Calculated properties

Q: What does PBEsol give for HfZrTi2O8 in C222, No. 21?
A: The E_f is -3.35 eV per atom.

Task: estimate the PBEsol result for WMoO6 in P2_1, No. 4 (-2% biaxial strain in the (001) plane).
Answer: V/N 13.6 Å3/atom

Q: What does PET-OMat-S (machine-learned potential) give for post-perovskite calcium iridate (+1% biaxial strain in the (001) plane)?
A: The strain energy Es is 2.496 meV/atom and the mean biaxial stress (tension positive) is 3.360 GPa.

Q: What does PET-OMat-S (machine-learned potential) give for ScAl2 in Fd-3m, No. 227 (on the lattice of ScCo2)?
A: The compression modulus is 246 GPa.

Q: What does PBE give for rutile germanium dioxide (remark: doubtful)?
A: The average ε∞ is 4.564 and the directionally averaged long-wavelength refractive index is 2.136.
In the lab, GeO2 (P42/mnm) shows an electronic permittivity of 4.4 (along c) and a refractive index of 2.05 (tetragonal, rutile).

Task: estimate the PBEsol result for Cu2NiSn in Cmcm (-0.5% biaxial strain in the (001) plane).
Answer: V/N 13.4 Å3/atom
As measured, unstrained Cu2NiSn (Fm-3m) has a volume of 13.26 Å³/atom (diffraction).

Q: What does revPBE give for CsNaF2 in R-3m (+0.5% biaxial strain in the (0001) plane) (remark: doubtful)?
A: The harmonic average of the effective mass of holes over crystal directions is 3.284 m0.

Task: estimate the PBE result for NbAs in I41md.
Answer: E_f -0.65 eV per atom

Q: What does PBEsol give for Sr2YInSe5 in Cmc2_1, No. 36 (on the lattice of Ba2YInSe5)?
A: The mean nearest-neighbour (NN) spacing is 2.800 Å and the avg. NN distance at the Sr site (8 neighbors) is 3.336 Å.

Q: What does PET-OMat-S (machine-learned potential) give for ScAl4BN6 in P3m1 (remark: without LO-TO splitting)?
A: The top zone-centre optical mode is 1107 cm⁻¹.

Q: What does PBE give for HfTiSi2O8 in Immm, No. 71?
A: The conduction-band effective mass is 0.80 m0.

Q: What does PBE+U give for EuY2Se4 in Pnma, No. 62?
A: The V/N is 27.9 Å3/atom.

Task: estimate the PBEsol result for KLiTe2 in P63/mmc (remark: without LO-TO splitting).
Answer: top zone-centre optical mode 196 cm⁻¹

Q: What does PBE0@PBE give for Mg2STe in R3m, No. 160?
A: The computed E_gap is 2.93 eV.

Q: What does PBE give for Zr2CrRe2B6 in C2/c, No. 15?
A: The largest atomic spin magnetic moment is 0.000 μB.

Task: estimate the PET-MAD-S 1.6 (machine-learned potential) result for Hf2MoNbN4 in P-6m2, No. 187 (remark: without LO-TO splitting).
Answer: top zone-centre optical mode 669 cm⁻¹